Computed values

Task: estimate the r2SCAN-D4/SMD//B3LYP-D4 result for the aqueous reaction CH3C(O)OOH + GeH(GeH3)2(SiH3) → CH3COOH + GeH(GeH3)(SiH3)(OGeH3) (undissociated molecules at 1 mol/L in pure water, no explicit solvent) (remark: checked against only a few measurements).
Answer: Gibbs energy of reaction at 25 °C -319.9 kJ/mol

Task: estimate the HSE result for an Ir_Ga center in ZnInGaO₄ (R3m, rhombohedral) (remark: a charge may not be stable; the carriers may be the host's own).
Answer: highest stable charge 3 e

Task: estimate the scalar-relativistic ωB97M-V result for an isolated pair of neutral Ru and Pd atoms (lowest electronic state found, head-on collision, by centre-of-mass energy) (remark: not checked against measurements).
Answer: distance of closest approach (at 1 eV) 1.911 Å, distance of closest approach (at 3 eV) 1.811 Å, distance of closest approach (at 10 eV) 1.611 Å, distance of closest approach (at 30 eV) 1.395 Å, distance of closest approach (at 100 eV) 1.139 Å and distance of closest approach (at 300 eV) 0.916 Å

Q: What does transition-state theory on HSE06-D3(BJ)//r2SCAN+rVV10 give for the reaction Ru(EtCp)2 → C14H17Ru* + H* (by C-H scission, and then H2O leaves to the gas; Ru(EtCp)2 = bis(ethylcyclopentadienyl)ruthenium) at a full inhibitor layer of ethanol (bound by EtOH + OH* → C2H5O* + H2O; 5.6 per nm²), less one molecule per cell, on Cu₂O(100) surface bearing 5.6 bridging OH groups per nm², representing the native oxide of copper (1.43 nm² surface unit cell, gas-phase pressure of 10 Pa) (remark: not checked against measurements; from a constrained structure, not a true saddle; the highest top is that of the by-product's leaving; with estimated vibrations)?
A: The Arrhenius activation energy of the reaction from the adsorbed state (250 °C) is 1.95 eV, the log10 of the rate constant of the reaction from the adsorbed state in s⁻¹ (250 °C) is -4.8 and the log10 of the reaction probability per collision (250 °C) is -16.6.

Q: What does r²SCAN give for a Zn atom (neighbours O at 1.95, 1.96 and 1.96 Å; nearest metal Ga at 2.89 Å; 1.72 Å from the defect) at an O vacancy holding one H (charge 0; as H on metal; the missing O was bonded to 3 In and 1 Ga; nearest metals Zn at 1.7 Å, Ga at 1.8 Å, In at 2.5 Å, Zn at 2.9 Å and Zn at 3.5 Å) in amorphous In-Ga-Zn-O (In:Ga:Zn = 3:1:2) (remark: not checked against measurements; a learned potential made the glass; the isotropic part lacks core polarization; this form is never the stable one in HSE06)?
A: The isotropic ⁶⁷Zn hyperfine coupling is 159 MHz, the principal ⁶⁷Zn hyperfine value (smallest in size) is 151 MHz, the principal ⁶⁷Zn hyperfine value (middle in size) is 151 MHz and the principal ⁶⁷Zn hyperfine value (largest in size) is 176 MHz.

Task: estimate the DD-PBE0 on HSE06 geometries result for a P_N center in β-Si₃N₄ (P6₃/m, hexagonal) (charge +1, spin 1/2, on the N site with 3 Si at a mean 1.73 Å, about C3h symmetry, nucleus: Si with 4 N at 1.72 to 1.74 Å, 3.97 Å from the atom with the most spin, mean of 6 alike) (remark: this charge is never the stable one).
Answer: net spin on the atom (in its Voronoi cell) 0.000 electrons

Q: What does r2SCAN molecular dynamics give for the recoil ejection of SiCl from the surface of Si(111) with singly terminated top-layer atoms (0.9 per nm² carrying Cl instead of H, any others keeping H) (recoil: 9.622 eV to whole SiCl, direction: outward normal, Si-Si bonds to surface: 3, depth of group's Si below highest atom: 2.09 Å, cell: 1.15 nm², temperature: 0 K, one trajectory)?
A: The rise of the SiCl (at 126.26 fs) is 3.51 Å.

Q: What does DFT-LDA give for Ba-doped SrTiO₃ perovskite (5 Ba replacing Sr per 8 f.u.) (stress-free SQS, one configuration, sp. gr. Cm, pseudocubic c ≥ b ≥ a) (remark: not checked against measurements)?
A: The lattice constant a is 3.910 Å, the lattice constant b is 3.914 Å, the lattice constant c is 3.914 Å, the volume per formula unit is 59.90 Å³, the mean bond angle at the anions that join octahedra is 175.4 degrees and the largest deviation of a cell angle from 90° is 0.1 degrees.

Task: estimate the r2SCAN on HSE06 geometries result for a P_Al center in α-Al₂O₃ (R3̄c, rhombohedral) (charge -3, spin 1/2, about C1 symmetry, nucleus: O with 3 Al at 1.78 to 1.92 Å and 1 P at 1.94 Å, 1.94 Å from the atom with the most spin) (remark: this charge is never the stable one; in a test radical the isotropic part was over 25% off the all-electron value).
Answer: isotropic ¹⁷O hyperfine coupling a -31.3 MHz and axial ¹⁷O hyperfine coupling b (A∥ = a + 2b) -8.88 MHz

Task: estimate the rev-vdW-DF2 result for the reaction SiFN(CH3)2* → N(CH3)2* + SiF* on Si-terminated TaSi2(10-12) (remark: not checked against measurements).
Answer: reaction energy (each species adsorbed separately) -0.19 eV

Q: What does RPBE//rev-vdW-DF2 give for W(110) slab with a CHC adsorbate layer (surface cell area 1.14 nm²)?
A: The mean formation energy per adsorbate (0.9 per nm², against CH4(g) and H2(g)) is 1.34 eV, the mean formation energy per adsorbate (1.8 per nm², against CH4(g) and H2(g)) is 1.33 eV, the mean formation energy per adsorbate (2.6 per nm², against CH4(g) and H2(g)) is 1.31 eV, the mean formation energy per adsorbate (3.5 per nm², against CH4(g) and H2(g)) is 1.32 eV, the mean formation energy per adsorbate (4.4 per nm², against CH4(g) and H2(g)) is 1.50 eV and the mean formation energy per adsorbate (5.3 per nm², against CH4(g) and H2(g)) is 1.63 eV.

Q: What does r2SCAN+rVV10 on rescaled rev-vdW-DF2 geometries give for stepped Ru(101̄5) with one Ru atom at a depth of 2.3 Å replaced by As (remark: the same calculation in rev-vdW-DF2 missed its lab check on pure metals)?
A: The substitution energy (As taken from gaseous AsH3 minus 3/2 H2, Ru returned to solid Ru) is -0.27 eV and the segregation energy (from the like site 3.9 Å deep, negative if this site is favored) is -0.42 eV.

Q: What does CCSD(T)//ωB97X-D3(BJ) give for the CCl₂⁻ + Br dissociation channel of electron attachment to an isolated CCl₂Br molecule (remark: not checked against measurements)?
A: The thermochemical threshold energy at 0 K is 0.55 eV.

Task: estimate the r2SCAN+rVV10 result for single Sb adatom on a free-standing pristine 1H-MoSe₂ monolayer (adsorption geometry, 81-atom sheet under periodic boundary conditions).
Answer: highest filled level relative to the vacuum (on the atom's side) -5.31 eV and lowest empty level relative to the vacuum (on the atom's side) -4.00 eV

Q: What does r2SCAN+rVV10 give for anatase TiO₂:Zn,Ta (2 Zn and 4 Ta at Ti sites, 12-formula-unit cell) (most stable configuration found, cell and ions fully relaxed, P1̄ symmetry, ideal anatase axes (a ≤ b)) (remark: not checked against measurements)?
A: The lattice constant a is 3.810 Å, the lattice constant b is 3.811 Å, the lattice constant c is 9.902 Å, the volume per formula unit is 35.95 Å³ and the largest deviation of a cell angle from 90° is 0.1 degrees.

Task: estimate the scalar-relativistic PBE0 result for a free pair of neutral indium atoms (ΔE = E_pair − ΣE_atom, lowest electronic state identified) (remark: not checked against measurements).
Answer: interaction energy (2.4 Å apart) -0.572 eV and interaction energy (2.6 Å apart) -1.003 eV

Q: What does r²SCAN give for CrB-type NbB?
A: The lattice constant a is 3.2981 Å, the lattice constant b is 8.745 Å and the lattice constant c is 3.1668 Å.
In the lab, it shows a = 3.298, b = 8.724, c = 3.166 Å (diffraction, on the paper's own axes).

Task: estimate the RPBE result for Au on Al's site in B2 NiAl (Pm-3m) (remark: not checked against measurements).
Answer: isotropic principal value of the elastic dipole (positive if it expands the crystal) 4.8 eV

Task: estimate the r²SCAN result for a Ga atom (bonded to 4 O; 3.91 Å from the defect) at an O vacancy holding two H (charge +2; as one H on metal and a hydroxyl; the missing O was bonded to 2 In, 1 Ga and 1 Zn; nearest metals Ga at 1.8 Å, In at 2.2 Å, Zn at 2.5 Å, In at 2.5 Å and In at 3.6 Å) in amorphous In-Ga-Zn-O (In:Ga:Zn = 2:3:1) (remark: such values missed their lab check; a learned potential made the glass).
Answer: quadrupole coupling C_Q of ⁷¹Ga -20.2 MHz and field-gradient asymmetry η 0.26

Task: estimate the HSE06-D3(BJ)//r2SCAN+rVV10 with a ωB97M-V cluster correction result for the etch step (*O)SiF3 + HBr(g) → *OH + SiBrF3(g) (HBr breaking the last Si-O back bond; once the site has reacted with 2 HF) on (101) surface of α-cristobalite SiO₂ with a single-silanol density of 4.9 nm⁻² (1.63 nm² surface cell) (remark: not checked against measurements).
Answer: reaction energy (from the separated reactants to the separated products) 0.52 eV, reaction energy (from the separated reactants to the adsorbed products, before desorption) 0.10 eV and desorption energy of the gaseous product 0.43 eV

Task: estimate the ωB97M-V//ωB97X-D3(BJ) result for dissociative electron attachment to gas-phase C₂F₅COF yielding F⁻ and CF₃CFCFO (parent molecule: pentafluoropropionyl fluoride) (remark: not checked against measurements).
Answer: thermochemical threshold energy at 0 K 1.25 eV

Task: estimate the HSE06 + Boltzmann transport with a constant mean free path result for Zr₃Cu₄Si₂ (P6̄2m, hexagonal) (structure optimized with r2SCAN) (remark: not checked against measurements).
Answer: transverse orbital magnetoresistance Δρ/ρ (averaged over three axes, with field times mean free path at 100 T nm) 2.5 %, transverse orbital magnetoresistance Δρ/ρ (averaged over three axes, with field times mean free path at 1000 T nm) 78 %, longitudinal orbital magnetoresistance Δρ/ρ (averaged over three axes, with field times mean free path at 100 T nm) 0.89 % and longitudinal orbital magnetoresistance Δρ/ρ (averaged over three axes, with field times mean free path at 1000 T nm) 13 %

Task: estimate the LC-ωPBE-D3(BJ)/SMD//B3LYP-D4 result for the aqueous Ga(OH)₂(H₂O)-OGa(OH)₂(H₂O) + NH₃ reaction (Ga–O cleavage, Ga₂O₃ cluster model) (3 extra explicit H2O, [etchant] = 1 M, incoming ligand coordinates to the metal first) (remark: this method missed its lab check; includes the metal's uptake of water; the metal may hold too few waters; forms with a further bridge, which can be much lower, were left out).
Answer: Gibbs energy of the reactant complex relative to the separated reactants (25 °C) -19.9 kJ/mol, Gibbs energy of the first transition state relative to the separated reactants (Ga-N forms, 25 °C) 20.6 kJ/mol, Gibbs energy of the intermediate relative to the separated reactants (with the bond whole and a new group other than water on the metal, 25 °C) -13.5 kJ/mol, Gibbs energy of the second transition state relative to the separated reactants (Ga-O breaks, 25 °C) 15.1 kJ/mol and Gibbs energy of the product complex relative to the separated reactants (25 °C) -3.8 kJ/mol

Task: estimate the HSE06 on r2SCAN geometries result for an In atom (bonded to 6 O; 2.75 Å from the defect) at interstitial H (charge -1; as a hydroxyl; nearest metals Zn at 2.4 Å, Zn at 2.5 Å, In at 2.7 Å, Zn at 2.8 Å and Zn at 3.3 Å) in amorphous In-Ga-Zn-O (In:Ga:Zn = 1:1:2) (remark: such values missed their lab check, which had only other elements; a learned potential made the glass; metals trap two of the electrons, and in HSE06 such forms are almost never as stable as charge +1; includes a lasting rearrangement of the glass).
Answer: quadrupole coupling C_Q of ¹¹⁵In -202 MHz

Q: What does HSE give for a H_Te center in monoclinic As₂Te₃ (4i lattice site, nearest-neighbour shell of 3 As atoms, mean separation 2.80 Å) (remark: a lower state may be missing; spin-orbit coupling matters here, and is left out; a charge may not be stable; this method missed its lab check)?
A: The transition level above valence band (+1/-1) is 0.66 eV and the transition level below conduction band (+1/-1) is 0.10 eV.

Q: What does r²SCAN give for an Alᵢ center in CuAl₂ (I4/mcm, tetragonal) (remark: this method missed its lab check on diffusion in compounds; its lowest form is Al on Cu's site plus Cu interstitial)?
A: The migration barrier (in the basal plane) is 0.84 eV, the activation energy of diffusion, formation plus migration (in the basal plane, stoichiometric crystal at 300 °C) is 2.40 eV, the migration barrier counted from the lowest metastable state on its path (in the basal plane) is 0.19 eV, the migration barrier (along c) is 1.16 eV, the activation energy of diffusion, formation plus migration (along c, stoichiometric crystal at 300 °C) is 2.72 eV and the migration barrier counted from the lowest metastable state on its path (along c) is 0.50 eV.

Task: estimate the rev-vdW-DF2//r2SCAN+rVV10 result for the removal of one surface atom as MgF2(g) on hydroxylated MgO(111) surface (13.1 bridging OH per nm²) after adsorption of 4.4 HF per nm² (0.92 nm² surface cell) (remark: not checked against measurements; a rebuilt layer, which a real surface needn't reach; an upper bound).
Answer: removal energy (at the easiest site found, with any ligands taken from the surface) 6.98 eV

Task: estimate the rev-vdW-DF2 result for the reaction CH2CH* → CH2C* + H* on Si-terminated IrSi(011) (axes b < a < c) (remark: not checked against measurements).
Answer: reaction energy (each species adsorbed separately) 0.42 eV

Task: estimate the HSE result for a Ni_Si center in 4H-SiC (4H polytype, charge -2, spin 1, on the hexagonal site of Si, about C3v symmetry, nucleus: Ni with 4 C at 2.01 to 2.03 Å, part of the defect and with the most spin).
Answer: net spin on the atom (in its Voronoi cell) 1.554 electrons, net s spin on the atom (in its PAW sphere) 0.007 electrons, net p spin on the atom (in its PAW sphere) 0.044 electrons and net d spin on the atom (in its PAW sphere) 1.405 electrons

Q: What does optB88-vdW//rev-vdW-DF2 give for SiCl3CH3 adsorbed on Si-terminated TiSi(210) (axes b < c < a) (remark: the same calculation in rev-vdW-DF2 missed its lab check)?
A: The adsorption energy (negative if bound) is -0.72 eV and the formation energy (against CH4(g), SiH4(g), HCl(g) and H2(g)) is -3.17 eV.

Q: What does HSE06 on r2SCAN geometries give for Ir_i in CDO (SiCOH), CH3/Si = 2/3 (Fermi energy at midgap) (remark: not checked against measurements; the glass is a bond-switching model)?
A: The most stable charge state is 0.00 e.

Q: What does optB88-vdW//rev-vdW-DF2 give for the reaction MoOCl3* → MoCl3* + O* on Mo/Si-terminated tetragonal MoSi2(110) (remark: the same calculation in rev-vdW-DF2 missed its lab check; no saddle, as the path falls straight to the products)?
A: The energy of the proposed path's top above the adsorbed reactant is 0.68 eV and the energy of the proposed path's top relative to the gas-phase reactant is -3.89 eV.